GaInSSe (space group P63mc, #186), two-dimensional crystal, layer count 2 by r2SCAN+D3(BJ) (remark: doubtful) → E_vac − E_CBM 3.8 eV
Ge2Se2SnTe (space group P3m1, #156), substitutional Ga impurity at the Sn site, 1/4 substitution by DFT-PBEsol → substitution energy E_sub 0.2 eV
1T-Se2Sn by PBE+D3(BJ) → volume 25 Å3/atom; vs measured: volume 25.64 Å³/atom (diffraction)
AlBiO3 (space group C2/m, #12) by HSE06@PBE → calculated min. direct gap 2.537 eV